Calculated properties

| formula | symmetry | theory | atomic volume [Å³/atom] | measured |
|---|---|---|---|---|
| hexagonal YAgMg | P6̄2m, #189 | r2SCAN meta-GGA | 23.4 | volume 23.37 Å³/atom (diffraction) |
| InGa5Te6 | Cm | PBE+D3(BJ) | 30.5 | - |
| monoclinic SbPO₄ | P2₁/m, #11 | r2SCAN+D3(BJ) | 13.4 | - |
| Zr4Se5S3 | P1 | r2SCAN meta-GGA | 22.5 | - |
| monoclinic InAlO₃ | C2/m, #12 | MACE-MPA-0 (machine-learned potential) | 12.2 | - |
| trigonal InGaAlAs₃ | P3m1, #156 | DFT-LDA | 23.9 | - |
| GeSb2S2Te2 | R3m | rVV10 | 27.9 | - |
| orthorhombic Rh₃Ir | Pmm2, #25 | DFT (PBE) | 14.2 | - |
| monoclinic Ta₂W₄CN₅ | Cm, #8 | PET-OMat-S (machine-learned potential) | 10.6 | - |
| triclinic HfTiW₂O₈ | P1, #1 | MACE-MPA-0 (machine-learned potential) | 11.3 | - |
| orthorhombic NaCdSb | Pnma, #62 | r2SCAN meta-GGA | 26.9 | - |
| orthorhombic CdZnTe₂ | Pmn2₁, #31 | DFT (PBE) | 32.8 | - |